DFT results

Within r2SCAN+rVV10, a neutral S vacancy (site 4 of 5) in W2Mo2S5Se3 (space group P3m1) (36-atom cell) is found to have a computed widest gap near the Fermi level of 0.396 eV and a computed gap between filled and empty levels of 0.396 eV.
The (100) surface of monoclinic InGaO3 (space group C2/m) (12.9 Å film) was studied in MACE-MPA-0 (machine-learned potential), where its surface energy equals 0.40 J/m2.
Within PBEsol, a Mg_Sc center in Au2Sc (space group I4/mmm) (1 in 9) is found to have a substitution energy of 1.24 eV.
the HfMoN2(11-20) surface (space group P-6m2) (4.5 Å film) was studied in r²SCAN, where its density of states within about 0.2 eV of the Fermi level equals 0.549 states/eV per atom.
Within PW91, the NbRu3Ta2(110) surface (space group P4/mmm) (4.3 Å film) is found to have a work function of 4.09 eV.
Within HSE06@PBE, ordered In0.5Ga0.5Se (space group P3m1) is found to have a computed band gap of 0.99 eV.
Within LDA, MoSSe3Ta (space group P3m1) (remark: doubtful) is found to have a density of states within about 0.4 eV of the Fermi level of 0.375 states/eV per atom.
Within PBEsol, a neutral V_Sr center in BaGeO6SrZr (space group F-43m) (40-atom cell, from the pure elements) is found to have a formation energy of 8.57 eV.
the MoPt2-type Ni2V(010) surface (8.9 Å film) was studied in PBEsol, where its work function equals 4.59 eV.
Within PBEsol, a neutral Si vacancy (site 8 of 8) in GeSi2 (space group P3m1) (36-atom cell) is found to have a computed gap between filled and empty levels of 0.000 eV.
A nanosheet of ordered SnSe1.25S0.75 (space group Cm) (1 layer) was studied in MACE-MPA-0+D3(BJ) (machine-learned potential), where its formation energy equals -0.37 eV/atom.
Within MACE-MPA-0 (machine-learned potential), NaO2Sb (space group C2/c) is found to have a volume of 16.1 Å³/atom.
A Sn_P center in P2Pd3S8 (space group P-3m1) (1 in 4) was studied in PBE0 (remark: doubtful: the k-mesh, or the interpolation on it, may be too coarse), where its computed widest gap near the Fermi level equals 2.142 eV, its net spin moment of the cell equals 0.000 μB and its largest spin moment on one atom equals 0.000 μB. In experiments on undoped P2Pd3S8 (P-3m1), the band gap is 2.12 eV.
Within AM05, a (110)-oriented film of InP (about 8 Å thick) is found to have a work function of 4.65 eV.
the ordered In0.5Ga0.5TlSe2(110) surface (space group P2/m) (6.8 Å film) was studied in PBEsol, where its mean distance to the nearest neighbour equals 2.631 Å, its distance between the film's outermost nuclei equals 6.093 Å and its shortest distance between two atoms equals 2.424 Å.
the PdPtSi2(100) surface (space group Pmn2_1) (7.1 Å film) was studied in PBE, where its work function equals 4.85 eV.
ordered NiGe0.5Si0.5 (space group Pmc2_1) was studied in PBEsol, where its density of states within about 0.2 eV of the Fermi level equals 0.302 states/eV per atom.
Within PBEsol, the AlAs3Ga2In3P3(010) surface (space group Cm) (12.2 Å film) is found to have an electron affinity of 4.08 eV.
Within PBE, a Ga_Sn center in ordered Sn0.125Si0.875 (space group P-43m) (1 in 4) is found to have a computed widest gap near the Fermi level of 0.230 eV and a computed gap between filled and empty levels of 0.000 eV.
Within PBEsol, the Cu2Se2Tl(101) surface (space group I4/mmm) (11.0 Å film) is found to have a density of states within about 0.2 eV of the Fermi level of 0.436 states/eV per atom.
A (110)-oriented surface of roquesite (CuInS2) (5.9 Å film) was studied in PBE, where its electron affinity equals 4.29 eV. Experiment gives CuInS2 (chalcopyrite, I-42d) an electron affinity of 4.04 eV.
The (11-20) surface of MgCdS2 (space group P3m1) (10.2 Å film) was studied in PBE+D3, where its ionization energy equals 6.19 eV.
Within PBE, a Si_Ga center (next to 1 N) in Ga2NP (space group P3m1) (5.56% Si) is found to have a lattice constant a of 3.561 Å, a lattice constant c of 5.872 Å, a mean distance from the doped site to its nearest neighbour of 1.786 Å and a change in volume per atom of -0.096 %.
N4PbSi2 (space group R3m) was studied in PBEsol, where its density equals 7.034 g/cm³, its mean distance to the nearest neighbour equals 1.877 Å, its lattice constant a equals 5.791 Å, its lattice constant c equals 15.58 Å and its mean distance from Pb to its 4 nearest neighbours equals 2.169 Å.